Computed values

Formula, Space group, Case, Theory, Remark, Result, observed
GaAlAs2, Cm, -0.8% uniaxial strain along [100], PBEsol, -, first-shell Al bond distance (max.) 2.459 Å; mean transverse strain ε_trans 0.177 %, -
trigonal ordered In₀.₅Al₀.₅N, P3m1, pressurized to 20 GPa, LDA, -, calculated minimum vertical band gap 1.294 eV, "In0.5Al0.5N (alloy, wurtzite, P63mc): optical gap = 2.56 eV (film, sputtered on sapphire, degenerate n-type 10^20-10^21 cm-3, Burstein-Moss shifted)"
orthorhombic KCu₂TaSe₄, Ama2, (010) in-plane biaxial strain of -1%, PBEsol, doubtful, avg. in-plane stress (+ = tension) -0.647 GPa, -
monoclinic MnPS₃, C2/m, -, HSE06, -, calculated bandgap 2.75 eV, "optical gap = 2.94 eV (with localised transitions between d levels at lower energies, at 5 K)"
cubic LiMnF₃, P2₁3, -, PBEsol, not the ground state, V/N 11.3 A^3/atom, -
cubic HfPtSi, F-43m, (110) in-plane biaxial strain of +1%, PBE, -, calculated minimum vertical band gap 1.998 eV, -
SbCoO3, Pnma, -, PBE+U, -, largest atomic spin magnetic moment 2.680 μB, -
D023 HfAl3, I4/mmm, +2.25% biaxial strain in the (100) plane, vdW-DF-cx, -, "near-Fermi-level density of states (DOS, window half-width ≈ 0.2 eV) 0.279 states/eV per atom", -
orthorhombic ordered In₀.₅Ga₀.₅P₀.₅Sb₀.₅, Pmm2, -, PBE, -, formation energy per atom -0.16 eV/atom, -
Cu5Cl4Br, I4/mmm, -, PBEsol, doubtful: the gap is so narrow that the bands may be inverted, reciprocal of the direction-averaged inverse hole effective mass 0.643 m0, -
tetragonal Ho₂MnGa₁₀, I4/mmm, -, PBE, -, formation energy per atom -0.28 eV/atom, -
trigonal GaB₂N₂P, P3m1, -, PBEsol, -, reciprocal of the direction-averaged inverse hole effective mass 0.376 m0, -